Computed values

- orthorhombic silver niobate in No. 57: DFT-PBEsol ΔEf -1.9 eV/atom
- ilmenite-type sodium bismuthate: vdW-DF2 ΔEf -1.3 eV/atom
- Heusler FeCo2Si: DFT-PBE ΔEf -0.4 eV/atom [lab value: formation enthalpy = -154 kJ/mol, or -0.398 eV/atom (powder, 298 K, high-temperature direct synthesis calorimetry)]
- trirutile-type nickel tantalate: DFT-PBE ΔEf -2.4 eV/atom
- rock-salt lead sulfide: r2SCAN+rVV10, corrected for spin-orbit coupling ΔEf -0.6 eV/atom [lab value: formation enthalpy = -23.5 kcal/mol (298 K)]
- GdFe3(BO3)4 in R32: r2SCAN+U ΔEf -2.5 eV/atom
- CuDy2BaO5 in No. 62: BLYP ΔEf -2.8 eV/atom
- SnBa2CsS4Cl in No. 14: r2SCAN, corrected for spin-orbit coupling ΔEf -1.8 eV/atom
- dicopper tin trisulfide (Cu2SnS3) in No. 9: r2SCAN+D3 ΔEf -0.4 eV/atom [lab value: formation enthalpy = -264 kJ/mol (from its formation enthalpy from sulphides)]
- Th2Cu3K3S7 in No. 63: r2SCAN+D4 ΔEf -1.5 eV/atom
- gadolinium monosilicide (GdSi) in No. 62: vdW-DF3-opt2 ΔEf -0.8 eV/atom
- brucite magnesium hydroxide: DFT-HSE06 ΔEf -1.8 eV/atom [lab value: formation enthalpy = -924.2 kJ/mol (298 K, crystalline)]